DFT results

We ran r2SCAN+D3(BJ)-ATM on Cu2O (P43212) and found that its average volume per atom is 13 Å³ per atom. Measurements on Cu2O (Pn-3m) find a volume of 12.96 Å³/atom (diffraction).

We ran GAM on In_Sn in monoclinic WSnO₅ (C2) (1 in every 4 substituted) and found that its net spin magnetisation per cell is 1 μ_B and its maximum atom-resolved spin moment is 0.691 μ_B.

We ran GGA-PBEsol on the (100) surface of orthorhombic Pt₃W (Pmmn) (4.5 Å slab) and found that its DOS near E_F (about ±0.2 eV) is 0.833 states/eV per atom.

We ran PET-OMat-S (machine-learned potential) on a neutral N vacancy (site 2 of 8) in GaAl4B3N8 (Cm) (32-atom cell, from the pure elements) and found that its E_f is 4.0 eV.

When the (001) surface of Ti3Cu2O (P4132) (6.6 Å film) is calculated with GGA-PBEsol, the work function is 3.9 eV.

We ran HSE on a neutral Au-on-Zn antisite in Y4Au3Zn (P4/mmm) (32-atom cell) and found that its DOS near E_F (about ±0.4 eV) is 0.478 states/eV per atom.

We ran r²SCAN on Cd_Zn in LiNbO3-type SnZnO₃ (R3c) (1 in every 8 substituted) and found that its computed maximum bandgap in the neighbourhood of the Fermi energy is 1.868 eV and its computed occupied-unoccupied gap is 1.868 eV. In the lab, undoped SnZnO3 (R3c) shows a band gap of 3.4 eV.

When neutral Vac_O (site 1 of 3) in double perovskite CoCa₂TeO₆ (40-atom simulation cell) is calculated with r2SCAN+rVV10, the net spin magnetisation per cell is 12 μ_B and the maximum atom-resolved spin moment is 2.602 μ_B.

When hexagonal ordered Sr₀.₅Ca₀.₅Pd₂Sn (P-6m2) is calculated with BEEF-vdW, the DOS near E_F (about ±0.4 eV) is 0.500 states/eV per atom.

When Fe4PdNi5 (Pmmm) is calculated with GGA-PBEsol, the computed energy gap is 0.0 eV.

When Ti2N (P-31m) is calculated with GGA-PBEsol, the bulk modulus B_0 is 215 GPa.

We ran HSE06+D3(BJ) on a two-dimensional structure of monoclinic NbHf₂Te₆ (C2/m) (1L nanosheet) (remark: doubtful: it includes the strain energy of another functional's geometry) and found that its formation energy per atom is -0.6 eV per atom.

When triclinic NbZr₃Hf (P-1) is calculated with r2SCAN-L, the DOS near E_F (about ±0.2 eV) is 1.251 states/eV per atom.

We ran r2SCAN+rVV10 on neutral Se_Ga (site 3 of 4) in monoclinic ordered In₀.₅Ga₀.₅Se₀.₁₂₅Te₀.₈₇₅ (Pm) (32-atom simulation cell) and found that its computed occupied-unoccupied gap is 0.000 eV.

When Bi_In in cubic In₃Te₄ (P-43m) (1 in every 12 substituted) is calculated with GGA-PBEsol, the DOS near E_F (about ±0.4 eV) is 0.381 states/eV per atom.

We ran HSE on the (100) surface of tetragonal ordered NaIn₀.₅Ga₀.₅Se₂ (I-4) (16.8 Å slab) and found that its VBM depth below vacuum is 6.1 eV.